Calculated properties

Pb2InNbO6 in Fm-3m / DFT-LDA / electron band mass: 0.27 mₑ
Cu6SiGe in Pmm2, -1% uniaxial deformation along [100] / r2SCAN meta-GGA / lattice parameter a: 4.085 Å / unit-cell parameter b: 5.225 Å / cell parameter along the c axis: 4.495 Å / mass per unit volume: 8.344 g/cm³ / mean nearest-neighbor separation: 2.522 Å / minimum first-shell coordination distance d_min of Si: 2.505 Å
PbGeAs2 in I-42d / GGA-PBEsol / volume per atom: 25.3 Å³ per atom
Sc2InS in P6_3/mmc / GGA-PBEsol / frequency of the lowest Γ-point optical mode (negative values denote imaginary frequencies): 61.93 cm⁻¹
Cs3NbSe2Te2 in Fmm2 / PBEsol+D3(BJ) / formation energy from the elements: -0.91 eV atom⁻¹
antiperovskite Sc3InN in Pm-3m, +0.5% uniaxial strain along [001] / GGA-PBEsol / volume per atom: 17.3 Å³ per atom; vs experiment: unstrained Sc3InN (Pm-3m): volume = 17.60 Å³/atom (diffraction)
InGa2AlAs4 in I-4 / r2SCAN meta-GGA / theoretical bandgap energy: 1.08 eV
Y4HfPt5 in P4/mmm / MACE-MPA-0 (machine-learned potential) / K0: 116 GPa
Sc3In3WO12 in R3 / HSE06 hybrid DFT / theoretical direct band gap: 4.572 eV
Sc2C3N6 in R-3c, under an applied pressure of 10 GPa / GGA-PBEsol / volume per atom: 11.7 Å³ per atom
spinel ZnGa2O4 in Fd-3m, +1% biaxial strain in the (001) plane / PET-OMAD-S (machine-learned potential) / energy difference ΔE with respect to the unstrained lattice: 1.474 meV/atom / mean in-plane normal stress in the tension-positive convention: 2.220 GPa
Cu5PdNi2 in I4/mmm / GGA-PBEsol / DOS within ~0.2 eV of EF: 0.713 states/eV per atom / GH: 66.15 GPa / VRH-averaged elastic modulus E: 177.6 GPa / elastic tensor component C11: 239.2 GPa / elastic tensor component C12: 157.9 GPa / elastic tensor component C13: 167.4 GPa